- O2 Si1 (Pccn, No. 56), +1.6% biaxial strain in the (100) plane: MACE-MPA-0 (machine-learned potential) volume 14.2 Å³ per atom [measured: unstrained O2 Si1 (P3221): volume 12.57 Å³/atom (diffraction)]
- Si-II: r2SCAN meta-GGA volume 15.2 Å³ per atom [measured: Si (Fd-3m): volume 20.02 Å³/atom (diffraction)]
- Mo3 S8 W1 (Pmm2, No. 25): GFN1-xTB (tight binding) (remark: doubtful: it relaxed to a cell whose proportions differ from the given one's by over 8%) volume 17.6 Å³ per atom
- Ga2 N3 Y1 (P3m1, No. 156): PET-OMat-S (machine-learned potential) volume 13.9 Å³ per atom